Formula, Space group, Theory, Remark, net magnetization [μB/atom], lab value
lithium yttrium ruthenium oxide (LiY₂RuO₆), P2₁/c, HISS, not the ground state, 0.3, -
Mn₂CoSn intermetallic, F4̄3m, WC, -, 1.9, "saturation moment per atom 0.745 μB (polycrystal, 5 K, SQUID)"